Calculated properties

AuTlI4 (space group C2/m), at 2 GPa by PET-MAD-S 1.6 (machine-learned potential) => cell volume per atom 36.3 Å3/atom
Au6Pt5 (space group Immm) by DFT-r2SCAN => cell volume per atom 17.3 Å3/atom
defect chalcopyrite HgGa2Se4 (space group I-4) by MACE-MPA-0 (machine-learned potential) => cell volume per atom 27.4 Å3/atom
PbMoF6 (space group P312), -1.5% uniaxial strain along [0001] by DFT-PBEsol => cell volume per atom 16.9 Å3/atom
AgAu4PdSn2 (space group Pm) by DFT-PBEsol => cell volume per atom 18.0 Å3/atom
MnFe (space group Cmmm) by DFT-PBEsol (remark: doubtful) => cell volume per atom 10.4 Å3/atom
LiYbO2 (space group R-3m) by DFT-PBEsol => cell volume per atom 11.3 Å3/atom
ilmenite-type MgGeO3 (space group R-3), +1% uniaxial strain along [0001] by DFT-PBEsol => cell volume per atom 9.8 Å3/atom [measured: unstrained MgGeO3 (R-3): volume = 9.67 Å³/atom (diffraction)]
Fe9Ge (space group C2/m), +1.6% uniaxial strain along [001] by DFT-PBEsol => cell volume per atom 11.3 Å3/atom
Ga7N2P5 (space group I-4m2), +2.25% uniaxial strain along [001] by PET-OMat-S (machine-learned potential) => cell volume per atom 18.1 Å3/atom
C30H18 (space group P21/c), at 6 GPa by rVV10 (remark: doubtful: the cell isn't fully relaxed) => cell volume per atom 7.6 Å3/atom [measured: C30H18 (P21/c) at ambient pressure: volume = 9.30 Å³/atom (100 K, diffraction)]
Pd7AlGe2 (space group I4/mmm) by BEEF-vdW => cell volume per atom 16.4 Å3/atom
W3GaC2 (space group P63/mmc) by DFT-r2SCAN => cell volume per atom 12.4 Å3/atom
Sc6TeO12 (space group R-3) by DFT-HSE06 => cell volume per atom 11.4 Å3/atom
MnCl3 (space group R-3) by rev-vdW-DF2 => cell volume per atom 22.4 Å3/atom
Pb3ZnS4 (space group Pmm2) by DFT-PBEsol => cell volume per atom 24.4 Å3/atom
Nb6PdGa (space group Pm-3) by MS-B86bl => cell volume per atom 17.1 Å3/atom
CdNi2Al (space group P4/mmm) by r2SCAN+rVV10 => cell volume per atom 13.1 Å3/atom
Ta5Sn3 (space group I4/mcm) by DFT-PBEsol => cell volume per atom 18.8 Å3/atom
TiZnAl (space group P63/mmc) by DFT-r2SCAN => cell volume per atom 15.3 Å3/atom
Mn3Pt (space group Pm-3m) by DFT-PBEsol (remark: not the ground state) => cell volume per atom 11.7 Å3/atom
PdCuAsO (space group P4/nmm) by DFT-r2SCAN => cell volume per atom 16.5 Å3/atom
ordered Sr0.25Ca0.75HfSb2 (space group R-3m), at 4 GPa by DFT-PBEsol => cell volume per atom 25.8 Å3/atom
Mg2BeZn2Te5 (space group I-4m2) by PET-OMAD-S (machine-learned potential) => cell volume per atom 28.7 Å3/atom
Sr2TaO4 (space group I4/mmm) by DFT (LDA) => cell volume per atom 14.0 Å3/atom
Sc4Bi3Se (space group Cmmm), at 4.5 GPa by PET-OMAD-S (machine-learned potential) => cell volume per atom 23.1 Å3/atom
Cu4SnPbS4Se2 (space group Cm) by PET-MAD-S 1.6 (machine-learned potential) => cell volume per atom 21.6 Å3/atom
Ba4Ti3Se10 (space group I4/mmm) by SevenNet-l3i5 (machine-learned potential) => cell volume per atom 27.7 Å3/atom
La2MoO6 (space group I-42m), at 12 GPa by DFT-PBEsol => cell volume per atom 14.8 Å3/atom [measured: La2MoO6 (I-42m) at ambient pressure: volume = 14.85 Å³/atom (diffraction)]
Ru3PtAl4 (space group Pmmm) by SevenNet-0 (machine-learned potential) => cell volume per atom 13.7 Å3/atom
Nb2SSeTe2 (space group P3m1), P3m1 order with 10% unlike pairs by r2SCAN+rVV10 => cell volume per atom 24.1 Å3/atom
rhombohedral perovskite LaCuO3, -1% uniaxial strain along [0001] by SevenNet-l3i5 (machine-learned potential) => cell volume per atom 11.8 Å3/atom [measured: unstrained LaCuO3 (R-3c): volume = 11.54 Å³/atom (diffraction)]